DFT results

RPBE run on RbLiS [P4/nmm] finished: calculated band gap = 2.70 eV
PBE run on ordered PdGe₀.₅Si₀.₅ [Pmc2₁, orthorhombic], applied [001]–[010] shear of +2.25% finished: density of electronic states g(E) within roughly 0.2 eV on either side of the Fermi level = 0.256 states/eV per atom, strain-induced change in total energy = 2.099 meV per atom, stress in shear = 1.860 GPa
LDA run on HfNb₂TiO₈ [Cmm2, orthorhombic], +3% [001] uniaxial strain (remark: doubtful) finished: density of electronic states g(E) within roughly 0.4 eV on either side of the Fermi level = 0.573 states/eV per atom
PBEsol run on TaNbSe₂S₂I₄, sheet, +3% in-plane uniaxial strain perpendicular to the shortest lattice vector, other dimensions fixed finished: calculated E_g^dir = 1.405 eV
PET-OMat-S (machine-learned potential) run on Li₂HfMoO₆ [R3, rhombohedral], biaxial ε_∥ = -1.6%, (0001) plane finished: atomic volume = 11.2 Å³/atom
LDA run on MoSSe [P6̄m2, hexagonal], biaxial ε_∥ = +1.2%, (0001) plane finished: calculated band gap = 0.43 eV; vs experiment: MoSSe (P3m1): optical gap = 1.68 eV (film, 1 layer, photoluminescence)
PBE0 run on anatase-type SnO2 [I41/amd] finished: calculated band gap = 3.98 eV; vs experiment: SnO2 (phase not stated): band gap = 3.6 eV (macroscopic bulk)
SCAN run on Co₂PtNi [C2/m, monoclinic], biaxial ε_∥ = +3.6%, (001) plane finished: density of electronic states g(E) within roughly 0.2 eV on either side of the Fermi level = 0.762 states/eV per atom, ⟨v_F⟩ = 3.795 10⁵ m/s, spin polarization around the Fermi energy = -58.08 %, largest local spin magnetic moment μ_spin = 2.052 μB
EAM (force field) run on Fe₃CoPdNi [Amm2, orthorhombic], +1.5% [001] uniaxial strain finished: atomic volume = 12.1 Å³/atom
PBEsol run on TiNiSi₄ [F222, orthorhombic], at p = 20 GPa finished: atomic volume = 11.7 Å³/atom
r2SCAN run on CeN [Fm-3m] finished: atomic volume = 16.0 Å³/atom; vs experiment: volume = 15.73 Å³/atom (diffraction)
PBEsol run on phenacite-type Ge₃N₄ finished: atomic volume = 12.4 Å³/atom